Simulation summary

In2GaAlO6(11-20) slab [#148], film thickness 5.3 Å
functional: PBE
computed bandgap: 1.55 eV

Al2NP(11-20) slab [#160], film thickness 5.2 Å
functional: HSE06
computed bandgap: 1.66 eV

CoNiGeSi(010) slab [#11], film thickness 4.9 Å
functional: LDA
computed bandgap: 0.00 eV

MoReS3Se [Pmn21], sheet, 2 layers
functional: LDA
computed bandgap: 0.00 eV

NiIrSi2(100) slab [#31], film thickness 6.9 Å
functional: r2SCAN+rVV10
computed bandgap: 0.00 eV

rutile HfO2(001) slab, film thickness 4.8 Å
functional: HSE06@PBE
computed bandgap: 4.11 eV
experiment: bulk HfO2 (monoclinic, P21/c): band gap = 6.0 eV (approximate)

rock-salt PbSe [Fm-3m], (110) surface, 8.6 Å film
functional: HSE06
computed bandgap: 1.63 eV
experiment: bulk PbSe (cubic, Fm-3m): band gap = 0.27 eV (300 K)

spinel MgRh2O4
functional: PBEsol
computed bandgap: 0.98 eV

BaAu2PbO4(010) slab [#12], film thickness 3.8 Å
functional: r2SCAN
computed bandgap: 0.79 eV

VTiSi4 [#12]
functional: PBE
computed bandgap: 0.00 eV

GeC [P63/mmc]
functional: HSE06@PBE
computed bandgap: 0.99 eV

berndtite (SnS2) [#164], nanosheet, 2-layer slab
functional: HSE06@PBE
computed bandgap: 2.29 eV
experiment: SnS2 (P-3m1): band gap = 2.27 eV (monolayer)

anhydrite (CaSO4) [#63], (001) facet, film thickness 10.5 Å
functional: PBEsol0
computed bandgap: 7.97 eV

B1 BaTe(110) slab, film thickness 22.6 Å
functional: PBE
computed bandgap: 1.30 eV

ordered Sn0.5Si0.5O2 [#5]
functional: GW (G₀W₀@PBE)
computed bandgap: 4.89 eV

ordered MoS0.5Se1.5 [#8], nanosheet, 2-layer slab
functional: HSE06@PBE
computed bandgap: 1.57 eV

Y2O3(0001) slab [#167], film thickness 10.1 Å
functional: LDA
computed bandgap: 2.94 eV
experiment: bulk Y2O3 (cubic, Ia-3): band gap = 5.6 eV

t-BaSnF4, nanosheet, 2-layer slab
functional: HSE06@PBE
computed bandgap: 4.35 eV

AgAuPb8 [#21]
functional: WC
computed bandgap: 0.00 eV

ordered Mg0.5Zn0.5O(010) slab [#8], film thickness 5.0 Å
functional: LDA
computed bandgap: 2.28 eV
experiment: Mg0.5Zn0.5O (alloy, P63mc): band gap = 4.5 eV (film)

MgV2O6(010) slab [#12], film thickness 3.5 Å
functional: PBEsol
computed bandgap: 2.48 eV

GeBiSbTe4 [P21/m], sheet, 2 layers
functional: HSE06@PBE
computed bandgap: 0.78 eV
experiment: bulk GeBiSbTe4 (trigonal, R-3m): band gap = 0.2 eV

zinc-blende GaP [F-43m], (110) surface, 3.8 Å film
functional: RPBE
computed bandgap: 1.96 eV
experiment: bulk GaP (sphalerite, F-43m): band gap = 2.24 eV (298 K)

ordered Ga0.75Al0.25As [#8]
functional: SCAN
computed bandgap: 0.67 eV
experiment: Ga0.75Al0.25As (alloy, F-43m): band gap = 1.81 eV (film, 300 K, direct, reflectivity)